{"formula": "V5Cr3", "sg": "R32", "xc": "HSE06 hybrid DFT", "calculated bandgap energy [eV]": 0.00}
{"formula": "Pt2RhCu3", "sg": "P4/mmm", "xc": "r2SCAN meta-GGA", "heat of formation [eV per atom]": -0.05}
{"formula": "TaSe2 (tantalum(IV) selenide)", "sg": "R-3m", "case": "+2.25% shear, axes [1-100] and [11-20]", "xc": "rev-vdW-DF2", "calculated bandgap energy [eV]": 0.00, "experiment": "unstrained TaSe2 (2H, P63/mmc): band gap = 0 eV (a metal, no gap)"}
{"formula": "HfPtZnCu", "sg": "I-4m2", "xc": "r2SCAN meta-GGA", "volume per atom [Å³ per atom]": 15.4}
{"formula": "PbSe2 (lead diselenide)", "sg": "Fd-3m", "xc": "r2SCAN meta-GGA", "density of states within about 0.4 eV of the Fermi energy [states/eV per atom]": 0.677, "largest normal-mode wavenumber at the simulation cell's Brillouin-zone center [cm^-1]": 171.0}
{"formula": "TeSe2", "sg": "P4_12_12", "xc": "HSE06 hybrid DFT", "calculated minimum direct band gap [eV]": 1.481}
{"formula": "CaAgCu4", "sg": "F-43m", "xc": "WC", "density of states within about 0.2 eV of the Fermi energy [states/eV per atom]": 0.483}
{"formula": "Ni6Ge2Si", "sg": "P-6", "xc": "MACE-MPA-0 (machine-learned potential)", "frequency of the lowest Γ-point optical mode (negative values denote imaginary frequencies) [cm^-1]": 75.96}
{"formula": "IrPtCu2Al4", "sg": "Cmm2", "xc": "r2SCAN+SOC", "density of states within about 0.2 eV of the Fermi energy [states/eV per atom]": 0.262}
{"formula": "bromellite (beryllium monoxide)", "xc": "r2SCAN+rVV10", "calculated bandgap energy [eV]": 8.51, "experiment": "band gap = 10.6 eV"}
{"formula": "LuIr", "sg": "P6_3/mmc", "case": "+1.2% uniaxial strain parallel to [0001]", "xc": "r2SCAN+D3(BJ)+SOC", "volume per atom [Å³ per atom]": 21.3, "experiment": "unstrained LuIr (Pm-3m): volume = 18.50 Å³/atom (diffraction)"}
{"formula": "Cd4Al2AsPN8", "sg": "Pm", "xc": "mBEEF", "volume per atom [Å³ per atom]": 12.5}